First-principles data

r2SCAN gives LiY2Zn2 in P4/mbm a calculated band gap E_g of 0.00 eV.

a learned potential, which relaxed it where DFT didn't predicts that Ag2 Ga2 Lu1 in I4/mmm, no. 139 has a V (MLIP-relaxed) of 18.79 Å³/atom, a formation energy after relaxation with a machine-learned potential only of -0.301 eV/atom and an E_hull (ML potential only, no DFT relaxation) of 96 meV atom⁻¹.

HSE06 predicts that rock-salt CsH has an atomic volume of 32.6 Å³/atom. As measured, it has a volume of 32.40 Å³/atom (diffraction).

r2SCAN predicts that NaSrAs in P-62m has an atomic volume of 27.1 Å³/atom. When NaSrAs (P-62m) is measured, the volume is 27.04 Å³/atom (diffraction).

r2SCAN+D4 gives I1 Nb1 Te4 in C2/m, no. 12 an E_f of -0.35 eV/atom.

HSE06 predicts that AgI in R3m has a calculated band gap E_g of 1.97 eV. In experiments on AgI (cubic), the band gap is 2.8 eV.

PBEsol predicts that Lu1 S2 Sc1 in I41/amd, no. 141 has an electron-phonon-coupling-weighted log-average phonon energy of 14.0 meV, a λ_L (clean limit) of 40 nm, a clean-limit coherence length of 90 nm, a spread of SC gap Δ(k) over the FS of 51 % and a λ × mean-squared phonon energy of 273 meV².

r2SCAN gives Al2 Lu1 Pt2 in I4/mmm, no. 139 a flat-surface absorptance averaged over the solar spectrum of 30 %, a negative of the ratio of the real to the imaginary part of the permittivity at 633 nm of 1.37, a reflectance at 633 nm of 75 % and a luminous transmittance in daylight (10 nm film) of 44 %.

r2SCAN predicts that Ga3 Sb3 Te1 Zn1 in Pmm2, no. 25 has a magnetic moment per atom of 0.00 Bohr magnetons per atom.

r2SCAN+U gives layered LiVO2 in R-3m a mass per unit volume of 4.17 g/cc and a formation energy ΔE_cp relative to the most competing phases of -33 meV atom⁻¹. When it is measured, the density is 4.4 g/cm³.

r2SCAN+rVV10 predicts that chalcopyrite CdSiAs2 has a lowest optical phonon frequency ω_opt(Γ) of 49 cm-1 and a highest zone-centre phonon wavenumber with the longitudinal-optical (LO) correction of 404 cm-1.

r2SCAN predicts that Ge1 Li2 Ni1 in F-43m, no. 216 has an E_f of -0.35 eV/atom.

r2SCAN predicts that Cs1 Ge1 H1 Si1 in P3m1, no. 156 has an atomic volume of 23.7 Å³/atom.

r2SCAN gives LiLuO2 in I41/amd a high-frequency dielectric constant of 3.65, a lowest optic-mode frequency ω_opt,min of 121 cm-1, a highest zone-centre phonon wavenumber with the longitudinal-optical (LO) correction of 690 cm-1 and a frequency ω for in-phase motion of lithium and its periodic copies of 290 cm-1.

r2SCAN+rVV10 gives In2 Mg1 Te4 in I-4, no. 82 an E_f of -0.61 eV/atom.

rev-vdW-DF2 gives half-Heusler HfOsTe a magnetic moment per atom of 0.00 Bohr magnetons per atom.

PBEsol predicts that Au3 Ba2 Ge5 in Ibam, no. 72 has a fully quasi-harmonic average linear thermal expansivity at 300 K using the PBEsol functional of 19.3 10⁻⁶/K, a fraction of the positive thermal expansion canceled by negative-Grüneisen modes at 300 K (PBEsol) of 0.0 % and a mismatch between the PBEsol mean linear thermal expansion coefficient at 300 K and 21 × 10⁻⁶ K⁻¹ of 3.9 10⁻⁶/K.

r2SCAN with spin-orbit coupling predicts that Cu1 In1 Sn1 Te4 in I-4, no. 82 has an α_R (VBM, r2SCAN) of 0.81 eV Å and a valley splitting at the valence band maximum (r2SCAN) of 0.000 meV.

HSE06+D3 gives HgZnI4 in P21/m a calculated E_g (direct) of 2.49 eV, a calculated band gap with SOC of 2.16 eV, a mass per unit volume of 5.84 g/cc and a formation energy ΔE_cp relative to the most competing phases of 3 meV atom⁻¹.

r2SCAN predicts that B1 Bi1 O3 in R-3c, no. 167 has an atomic volume of 13.0 Å³/atom. Experiment gives B1 Bi1 O3 (P21/c) a volume of 13.07 Å³/atom (diffraction).

phonons alone in r2SCAN, at 300 K gives Heusler ScCu2Ga in Fm-3m, no. 225 an electron mean free path λ at 300 K (r2SCAN) of 8.1 nm.

DD-RSH-CAM with spin-orbit coupling predicts that Ag2In2SiSe6 in Cc has a calculated DD-RSH-CAM minimum direct gap minus fundamental gap of 0.00 eV.

r2SCAN predicts that Sm3CuSnS7 in P63 has a mass per unit volume of 5.34 g/cc and a formation energy ΔE_cp relative to the most competing phases of -15 meV atom⁻¹. In experiments on it, the density is 5.49 g/cm³ (hexagonal, calculated from X-ray cell).

r2SCAN+rVV10 predicts that Cd2 I1 Sb1 in P41212, no. 92 has a calculated E_g (direct) of 1.25 eV.

vdW-DF-cx predicts that Hg1 Li1 S1 in I4/mmm, no. 139 has an E_f of -0.63 eV/atom.

r2SCAN+rVV10 gives Na2 O4 Se1 in Fddd, no. 70 an E_f of -1.53 eV/atom. As measured, it has a formation enthalpy of -1080 kJ/mol (orthorhombic, 298 K).

PET-MAD, Reuss's bound at 300 K, on a structure that the potential relaxed and DFT didn't gives B6 Lu2 Ni3 in Cmmm, no. 65 a Reuss-averaged bulk modulus B_R at 300 K (ML potential) of 157.2 GPa.

r2SCAN with spin-orbit coupling gives PtSbS in Pmn21 an average band spin splitting at the Fermi energy calculated with r2SCAN of 81 meV.

r2SCAN+rVV10 with independent particles and r2SCAN+rVV10's gap, where absorption reaches 1 per μm predicts that Nb2SeSI2 in Imm2 has an absorption onset (α = 1 μm⁻¹) of 0.50 eV.

HSE06 gives Br4 Cl1 Ga1 Sn2 in I4/mcm, no. 140 a calculated E_g (direct) of 3.30 eV.

r2SCAN gives Ir2 Th1 in I-42d, no. 122 a mass per unit volume of 18.10 g/cc, a formation energy ΔE_cp relative to the most competing phases of 4 meV atom⁻¹, a cohesive energy (E_coh) of 7.60 eV/atom and an electronic DOS g(E_F) of 0.93 per eV per atom.

HSE06 gives Cu1 Hf1 K1 S3 in Cmcm, no. 63 a calculated band gap E_g of 1.62 eV. When it is measured, the optical gap is 1.7 eV (roughly, at an unstated temperature, by diffuse reflectance, on a powder).